Calculated properties

MgFeF6 in R-3, +1.6% (0001) biaxial strain by r2SCAN+rVV10 => mean density of states in a window of roughly ±0.2 eV centred on E_F 0.624 states/eV per atom, spin polarisation near the Fermi level 100 %, maximum local spin moment 3.389 Bohr magnetons, energy relative to the unstrained structure 0.562 meV/atom, average in-plane stress (tensile positive) 0.583 GPa
KTl2InF4 in Pm by DFT-PBEsol (remark: without LO-TO splitting) => highest-frequency Γ mode without LO–TO splitting 280 cm⁻¹
YScInN3 in P3m1 by DFT-HSE06 => calculated smallest valence-to-conduction band gap at the same k-point 3.142 eV
SnGe5N8 in Pm by DFT-HSE06 => volume 13.0 Å3/atom
silicon phosphide in R3m, under uniaxial strain of +1% in the [1-100] direction by SevenNet-l3i5+D3(BJ) (machine-learned potential) => energy relative to the unstrained structure 0.764 meV/atom, uniaxial stress (tension positive) 1.253 GPa
Ca2HgGe in Fm-3m by DFT-r2SCAN => a-axis lattice constant 7.388 Å, mass density 5.821 g/cc, average distance from each atom to its closest neighbor 3.199 Å
NiAuIn2 in P-3m1 by PET-OMat-S (machine-learned potential) => elastic modulus C44 31.84 GPa, polycrystalline Poisson's ratio ν (Hill average) 0.354, speed of sound (longitudinal, polycrystalline) 3.335 km s⁻¹, transverse sound velocity v_t of the polycrystalline aggregate 1.587 km s⁻¹, θ_D^el 194.4 K
LuSc3C2F4 in Cm by SevenNet-l3i5+D3(BJ) (machine-learned potential) => volume 13.1 Å3/atom
KNa2PO4 in I-42m by DFT-PBEsol => volume 13.9 Å3/atom
Rh2Ni2Mg3In in Fmmm, +3% biaxial strain in the (100) plane, other dimensions held by DFT-r2SCAN => average distance from each atom to its closest neighbor 2.707 Å, shortest Rh nearest-neighbour distance 2.707 Å, maximum first-shell bond length around rhodium 2.734 Å
LiMgTlF4 in I4mm by DFT-r2SCAN => hole eff. mass (directional harmonic avg.) 1.270 m_0
LaYAgZn in F-43m by DFT-HSE06 => elastic modulus C44 30.88 GPa, polycrystalline Poisson's ratio ν (Hill average) 0.292, speed of sound (longitudinal, polycrystalline) 3.779 km s⁻¹, transverse sound velocity v_t of the polycrystalline aggregate 2.048 km s⁻¹, θ_D^el 230.1 K
CdHg2Zn2Se5 in R3m by DFT-HSE06 => calculated smallest valence-to-conduction band gap at the same k-point 0.760 eV
LaTaC2 in R-3m by r2SCAN+SOC => calculated bandgap 0.00 eV
AlCu in Cmcm, cell parameters taken from SnCu by DFT-HSE06 => calculated bandgap 0.00 eV; vs expt.: unstrained AlCu (body-centered orthorhombic): band gap = 0 eV (metallic, no gap)
Al5NP4 in R3m by DFT-r2SCAN (remark: without LO-TO splitting) => highest-frequency Γ mode without LO–TO splitting 706 cm⁻¹
AgCu in P63/mmc by TM => volume 16.0 Å3/atom
Sn2S3Te in P3m1 by r2SCAN+rVV10 => mean density of states in a window of roughly ±0.2 eV centred on E_F 0.199 states/eV per atom
VSiW in I4mm by SevenNet-l3i5 (machine-learned potential) => bulk modulus B_0 230 GPa
MgHgTe2 in P3m1 by DFT-r2SCAN => lowest optical phonon frequency at Γ (imaginary shown as negative) 27.59 cm⁻¹, isotropic average of the lattice thermal conductivity tensor at 300 K 2.063 W/m·K, lattice thermal conductivity perpendicular to the c axis at 300 K 2.293 W/m·K, c-axis component of the lattice thermal conductivity tensor at 300 K 1.601 W/m·K, mean phonon thermal conductivity κ_ph at 300 K, excluding phonon-isotope scattering 2.081 W/m·K
Rb2CdF2I2 in I4/mmm, ε_biax = -1.5% in the (001) plane, all other strains zero by SOGGA => static k value 7.2
SrTiF5 in C2/c by DFT-r2SCAN => a-axis lattice constant 9.435 Å, unit-cell parameter b 6.820 Å, unit cell dimension c 7.914 Å, mass density 3.310 g/cc, average distance from each atom to its closest neighbor 2.021 Å, conventional-cell β 114.7 °
Ti4MoPd in P4/mmm by EAM (force field) (remark: doubtful: the cell is unstable against strain in DFT) => isotropic shear modulus μ (Hill approximation) 48.00 GPa, E_Hill 129.6 GPa, elastic modulus C11 179.0 GPa, elastic modulus C12 127.6 GPa, elastic modulus C13 132.7 GPa, elastic modulus C33 158.2 GPa
quaternary Heusler MnCoNiSn in F-43m by MS-PBEl => net magnetization 1.48 μB per atom; vs expt.: saturation moment per atom = 1.2 μB (5 K, magnetisation isotherm to 50 kOe)